First-principles data

[GGA-PBEsol] NiAl5 (P2/m), (001)-oriented surface, thickness t = 19.4 Å (remark: doubtful: the cells may differ in a second way, such as a distortion that only some of them made, so their differences needn't come from the stated change): vacuum work function = 4.1 eV
[MACE-MPA-0 (machine-learned potential)] GaN (Cmc21), substitutional oxygen on the nitrogen site (O_N), doped at 1 in 16, biaxially strained by +1.5% in the (11-20) plane: energy of substitution = -1.9 eV
[PBEsol+D3] GaAlS3 (C2/m), (100) surface, 15.1 Å film: electron affinity (EA) = 5.4 eV
[LDA] Ta2VCN2 (Amm2), (010)-oriented surface, thickness t = 8.9 Å: vacuum work function = 4.5 eV
[GGA-PBE] Nb4W8TaMo (Amm2): heat of formation = -0.1 eV/atom
[HSE06@PBE] ordered W0.5Mo0.5S2 (Cm), sheet, 1 ML: computed minimum direct band gap = 2.440 eV; vs expt.: bulk W0.5Mo0.5S2 (alloy, P63/mmc): smallest direct gap = 1.85 eV (photoluminescence)
[GGA-PBE] ordered Mg0.75Cd0.25 (P63/mmc), (0001)-oriented surface, thickness t = 10.2 Å: surface formation energy = 0.6 J m-2
[GGA-PBEsol] ZnSn2O5 (Cmcm), (001)-oriented surface, thickness t = 10.3 Å: surface formation energy = 1.7 J m-2
[r²SCAN] lautite (CuAsS), neutral sulfur antisite on the copper site (S_Cu), 24-atom cell, chemical potentials of the pure elements: formation enthalpy = 2.4 eV
[GGA-PBEsol] MnNbAs2, (10-10) film, about 9 Å thick, with Sn for the outermost As: net magnetization = 0.8 Bohr magnetons per atom
[LDA] CoCuAl (F-43m), (110)-oriented surface, thickness t = 7.7 Å (remark: doubtful: it includes the strain energy of another functional's geometry): surface formation energy = 1.1 J m-2
[GFN1-xTB (tight binding)] SnSi5Ge3C3 (Pm): computed electronic band gap = 0.0 eV
[GGA-PBE] FeNiO2 (P4/mmm): highest spin magnetic moment among all atomic sites = 3.751 μB, ΔE_mix vs. Fm-3m FeO and Fm-3m NiO = 2.721 meV atom⁻¹
[MACE-MPA-0 (machine-learned potential)] GaAl4P5 (R3m), (11-20) surface, 3.9 Å film: surface formation energy = 0.7 J m-2
[GGA-PBEsol] Ta, (111) film, ≈10-Å-thick layer: vacuum work function = 3.9 eV
[GGA-PBEsol] AlInGa6N8 (P1) (remark: doubtful: it relaxed to a cell whose proportions differ from the given one's by over 8%): mean atomic volume = 12 A^3/atom